Simulation summary

Formula & Symmetry & System & Theory & Remark & Average volume per atom [Å³/atom] & measured \\
\hline
orthorhombic NbTaAsP & Imm2 & ε$_{biax}$ = -2.4% in the (010) plane & PBE & - & 16.4 & - \\
cubic CoAgK$_2$F$_6$ & Fm$\bar{3}$m & ε$_{biax}$ = -0.5% in the (001) plane & PBE & - & 15.6 & - \\
monoclinic GaTi$_2$SeS$_2$ & C2 & under uniaxial strain of -1.2% in the [010] direction & PBEsol & - & 16.1 & - \\
AgCdInSb2 & Cmc21 & -1% biaxial strain in the (001) plane & PBE & - & 26.1 & - \\
orthorhombic Zn$_4$Cu$_2$AuCo & Pmmm & - & SevenNet-l3i5 (machine-learned potential) & - & 13.7 & - \\
rhombohedral GeSi$_3$ & R3m & - & PET-MAD-S 1.6 (machine-learned potential) & - & 20.8 & - \\
MnB2 & P6/mmm & - & BLYP & not the ground state & 7.9 & volume 7.92 Å³/atom (diffraction) \\
HfZrSiGe & Pmma & - & PBE & - & 18.6 & - \\
orthorhombic Nb$_3$CN$_2$ & Pmmn & ε$_{biax}$ = -2% in the (001) plane & PET-OMAD-S (machine-learned potential) & - & 10.5 & - \\
rhombohedral Pb$_4$Te$_3$Se & R3m & - & r²SCAN & - & 34.2 & - \\
WMoO6 & P21/m & - & MACE-MPA-0 (machine-learned potential) & - & 14.6 & - \\
tetragonal CdGeP$_2$ & P$\bar{4}$m2 & 2 GPa & PBE & - & 22.5 & CdGeP2 (I-42d) at ambient pressure: volume 22.15 Å³/atom (diffraction) \\
tetragonal PbZrSr$_2$O$_6$ & P4/mmm & - & MACE-MPA-0+D3(BJ) (machine-learned potential) & - & 15.0 & - \\
CaF2 & Fm-3m & -2% biaxial strain in the (001) plane & PBEsol & - & 12.9 & unstrained CaF2 (Fm-3m): volume 13.59 Å³/atom (diffraction) \\
BaNi2AsSb & I4mm & +4.5% uniaxial strain along [001] & MACE-MPA-0 (machine-learned potential) & - & 22.3 & - \\
ZnO & - & under uniaxial strain of +2% in the [1$\bar{1}$00] direction & SevenNet-l3i5 (machine-learned potential) & - & 12.5 & unstrained ZnO (P63mc): volume 11.90 Å³/atom (298 K, diffraction) \\
hexagonal Zn$_2$La & P6/mmm & 3 GPa & PET-OMat-S (machine-learned potential) & - & 21.8 & Zn2La (Imma) at ambient pressure: volume 23.00 Å³/atom (diffraction) \\
rhombohedral In$_2$CTe & R3m & ε$_{biax}$ = -1% in the (0001) plane & PET-MAD-S 1.6 (machine-learned potential) & - & 24.4 & - \\
orthorhombic BiBaO$_2$Cl & Cmcm & - & MACE-MPA-0 (machine-learned potential) & - & 23.5 & - \\
omeiite (OsAs$_2$) & Pnnm & ε$_{biax}$ = +1.5% in the (010) plane & PBEsol & - & 17.3 & unstrained OsAs2 (Pnnm): volume 16.82 Å³/atom (diffraction) \\
tetragonal In$_2$AgLiSe$_4$ & I$\bar{4}$ & - & PET-OMAD-S (machine-learned potential) & - & 26.5 & - \\
ZrVN2 & P4/mmm & - & PBE & not the ground state & 10.8 & - \\
hexagonal SiC & P6$_3$/mmc & - & PBEsol & - & 8.3 & SiC (R3m): volume 10.35 Å³/atom (diffraction) \\
tetragonal GaIn$_3$Te$_4$ & I422 & - & PET-MAD-S 1.6 (machine-learned potential) & - & 32.2 & - \\
monoclinic Sn$_2$Ge$_2$SeTe$_3$ & Cm & under uniaxial strain of -0.8% in the [001] direction & PET-OMat-S (machine-learned potential) & - & 29.6 & - \\
trigonal AlIn$_2$P$_3$ & P$\bar{3}$m1 & ordered P3m1 structure with 17% unlike-atom pairs & PET-OMAD-S (machine-learned potential) & - & 18.8 & - \\
BaSrO2 & P4/mmm & - & rigid-ion Morse (force field) & - & 19.0 & - \\
HfZrTiN3 & P3m1 & +1.5% biaxial strain in the (0001) plane & PET-MAD-S 1.6 (machine-learned potential) & - & 11.3 & - \\
rhombohedral Zr$_2$Hf$_2$C$_3$N & R$\bar{3}$m & - & PBE & - & 12.7 & - \\
monoclinic PtCo$_2$Fe$_3$ & P2/m & ε$_{biax}$ = +0.75% in the (001) plane & PBE & - & 12.5 & - \\
tetragonal Cu$_3$ZnO$_4$ & P4mm & - & PBE+D3(BJ) & - & 11.8 & - \\
rhombohedral Bi$_2$AlIn & R$\bar{3}$m & - & MACE-MPA-0 (machine-learned potential) & - & 29.0 & - \\